First-principles data

Calculations on La6Cd3In in Pmm2 with DFT (PBEsol) (remark: without LO-TO splitting) yield a highest optical phonon frequency at Γ of 140 cm^-1.

With DFT (r2SCAN), we obtain for cubic TaPt3 in Pm-3m, #221 (remark: doubtful) an electron-phonon coupling constant λ of 1.194 and an electron mean free path at 300 K of 1.491 nm.

Calculations on tetragonal CaVO2H in P4/mmm, #123 with SOGGA (remark: not the ground state; doubtful) yield a formation energy per atom of -2.02 eV atom⁻¹.

With hybrid DFT (HSE06), we obtain for tetragonal CaAg2As2 in I4/mmm, #139 a theoretical band gap of 0.00 eV.

With DFT (PBEsol), we obtain for orthorhombic perovskite magnesium titanate a V/N of 9.8 A^3/atom. When MgTiO3 (R-3) is measured, the volume is 10.25 Å³/atom (diffraction).

Calculations on tetragonal LaAuZnGa2 in I-4m2, #119 with DFT (r2SCAN) (remark: without LO-TO splitting) yield a highest optical phonon frequency at Γ of 219 cm^-1.

Calculations on rhombohedral Sr2FeCuO6 in R-3, #148 with AM05 (remark: doubtful: it includes the strain energy of another functional's geometry) yield a formation energy per atom of -1.76 eV atom⁻¹.

Calculations on Au2CuSn in R3m (-1.5% biaxial strain in the (10-10) plane, other dimensions held) with DFT (PBEsol) yield a DOS near EF (about ±0.2 eV) of 0.342 states/eV per atom, an average band velocity magnitude at EF of 9.818 10⁵ m/s, a strain energy of 6.436 meV atom⁻¹ and a mean in-plane normal stress in the tension-positive convention of -3.786 GPa.

Calculations on tetragonal SrIn2Se4 in I422, #97 with BEEF-vdW yield a harmonic average of the effective mass of holes over crystal directions of 0.794 m₀, a G_VRH of 13.85 GPa, a polycrystalline Young's modulus (Hill) of 35.13 GPa, a C11 of 35.40 GPa and a C12 of 19.48 GPa.

Calculations on trigonal ordered W0.75Mo0.25S0.75Se1.25 in P3m1, #156 with r2SCAN+D3(BJ) yield a lowest Γ-point phonon frequency excluding acoustic modes (imaginary reported as negative) of 16.66 cm^-1.

With hybrid DFT (HSE06), we obtain for monoclinic ordered Cd0.75Zn0.25Se0.75Te0.25 in Cm, #8 (+1.5% uniaxial strain along [100], other dimensions held) a theoretical direct gap Eg,dir of 1.250 eV, a strain energy of 1.545 meV atom⁻¹ and a uniaxial stress (+ tensile, − compressive) of 1.129 GPa.

With hybrid DFT (HSE06), we obtain for monoclinic Rb2YScSeS3 in Pm, #6 a formation energy per atom of -1.96 eV atom⁻¹.

Calculations on tetragonal Rb2Zn2H4ClF in I4/mmm, #139 with DFT (r2SCAN) yield a theoretical band gap of 0.00 eV.

With B3PW91, we obtain for rhombohedral MgIn2GeO6 in R3, #146 a theoretical band gap of 4.03 eV.

With SevenNet-l3i5 (machine-learned potential), we obtain for L12 NbIr3 (remark: without LO-TO splitting) a highest optical phonon frequency at Γ of 178 cm^-1.

With MACE-MPA-0 (machine-learned potential), we obtain for monoclinic ordered Cd0.5Hg0.5Se0.5Te0.5 in Pm, #6 a compression modulus of 36 GPa.

With DFT (PBEsol), we obtain for W4Rh in I4/m a lowest Γ-point phonon frequency excluding acoustic modes (imaginary reported as negative) of 106.2 cm^-1.

Calculations on tetragonal ordered Mo0.5W1.5Nb in P4/mmm, #123 with HISS yield a DOS near EF (about ±0.2 eV) of 0.378 states/eV per atom, a G_VRH of 106.3 GPa, a polycrystalline Young's modulus (Hill) of 283.6 GPa, a C11 of 489.2 GPa, a C12 of 194.4 GPa and a C13 of 174.7 GPa.

With vdW-DF-C09, we obtain for orthorhombic ScGa2N3 in Imm2, #44 a V/N of 12.5 A^3/atom.

With DFT (PBEsol), we obtain for Rb2CsKAg4Se4 in C2/m a formation energy per atom of -0.66 eV atom⁻¹.

Calculations on Mg4CdO5 in I4/m (on the lattice of Mg4ZnO5) with HSE06+BSE yield an index of refraction at 589 nm (excitons included) of 1.865.

Calculations on Cr3N2 in R-3m with r2SCAN+rVV10 yield a V/N of 9.7 A^3/atom.

With DFT (PBEsol), we obtain for tetragonal ordered Cs0.5Rb0.5LiSe in P4mm, #99 a Debye temperature from elastic wave velocities of 197.0 K.

Calculations on orthorhombic TiRh5 in Cmmm, #65 (at 10 GPa) with vdW-DF3-opt2 yield a DOS near EF (about ±0.2 eV) of 1.041 states/eV per atom.